{"compound": "R8 Si", "space_group": "R-3", "system": "+2% biaxial strain in the (0001) plane, other dimensions held", "method": "GGA-PBE", "remark": "without LO-TO splitting", "ω_max(Γ) [cm-1]": 440, "observed": "unstrained Si (diamond, Fd-3m): highest zone-centre phonon 521 cm⁻¹ (Raman scattering)"}
{"compound": "rhombohedral Bi₂Te₃ (bismuth telluride)", "space_group": "R3̄m, #166", "system": "biaxially strained by -1.2% in the (0001) plane", "method": "GFN1-xTB (tight binding)", "remark": "without LO-TO splitting", "ω_max(Γ) [cm-1]": 179, "observed": "unstrained Bi2Te3 (R-3m): highest zone-centre phonon 137.6 cm⁻¹ (4 K, Raman scattering)"}
{"compound": "orthorhombic InGa₂As₃", "space_group": "Imm2, #44", "system": "biaxially strained by +0.5% in the (010) plane", "method": "GGA-PBEsol", "remark": "without LO-TO splitting", "ω_max(Γ) [cm-1]": 256}
{"compound": "rhombohedral YAlO₃ (yttrium orthoaluminate)", "space_group": "R3̄c, #167", "system": "biaxially strained by +1.5% in the (0001) plane", "method": "PET-MAD-S 1.6 (machine-learned potential)", "remark": "without LO-TO splitting", "ω_max(Γ) [cm-1]": 747}
{"compound": "orthorhombic GePbCSn", "space_group": "Pmm2, #25", "method": "PET-OMat-S (machine-learned potential)", "remark": "without LO-TO splitting", "ω_max(Γ) [cm-1]": 497}
{"compound": "wurtzite InN", "space_group": "P63mc", "system": "+3% biaxial strain in the (10-10) plane", "method": "GGA-PBEsol", "remark": "without LO-TO splitting", "ω_max(Γ) [cm-1]": 533, "observed": "InN (F-43m): highest zone-centre phonon 457 cm⁻¹ (film, Raman scattering)"}
{"compound": "CdCl2-type nickel chloride", "method": "DFT-LDA", "remark": "without LO-TO splitting", "ω_max(Γ) [cm-1]": 280}
{"compound": "MgCdTe2", "space_group": "P-4m2", "system": "-2.4% uniaxial strain along [001]", "method": "GGA-PBE", "remark": "without LO-TO splitting", "ω_max(Γ) [cm-1]": 244}
{"compound": "tetragonal B₁₂PbSn", "space_group": "P4/mmm, #123", "method": "PET-MAD-S 1.6 (machine-learned potential)", "remark": "without LO-TO splitting", "ω_max(Γ) [cm-1]": 1274}
{"compound": "monoclinic AlB₄N₄As", "space_group": "Cm, #8", "method": "GFN1-xTB (tight binding)", "remark": "without LO-TO splitting", "ω_max(Γ) [cm-1]": 1342}
{"compound": "orthorhombic ordered Ge₀.₂₅Si₀.₇₅", "space_group": "Pmn2₁, #31", "method": "Tersoff (force field)", "remark": "without LO-TO splitting", "ω_max(Γ) [cm-1]": 524, "observed": "Ge0.25Si0.75 (diamond-type random alloy, Fd-3m): highest zone-centre phonon 502 cm⁻¹ (film, 300 K, Raman scattering)"}
{"compound": "PbSe (lead selenide)", "system": "atomically thin sheet, biaxial in-plane strain ε = +4.8%", "method": "PET-OMAD-S (machine-learned potential)", "remark": "without LO-TO splitting", "ω_max(Γ) [cm-1]": 178}
{"compound": "tetragonal BaSrTi₂O₆ (BST50)", "space_group": "P4/mmm, #123", "method": "GGA-PBE", "remark": "without LO-TO splitting", "ω_max(Γ) [cm-1]": 685}
{"compound": "TaNbSe5", "space_group": "I4mm", "method": "MACE-MPA-0 (machine-learned potential)", "remark": "without LO-TO splitting", "ω_max(Γ) [cm-1]": 272}
{"compound": "rhombohedral CrNbCSi", "space_group": "R3m, #160", "method": "MACE-MPA-0 (machine-learned potential)", "remark": "without LO-TO splitting", "ω_max(Γ) [cm-1]": 442}
{"compound": "tetragonal ordered Mg₀.₅Hg₀.₅I₂", "space_group": "P4̄m2, #115", "system": "biaxially strained by -1.5% in the (001) plane", "method": "PBE+D3(BJ)", "remark": "without LO-TO splitting", "ω_max(Γ) [cm-1]": 308}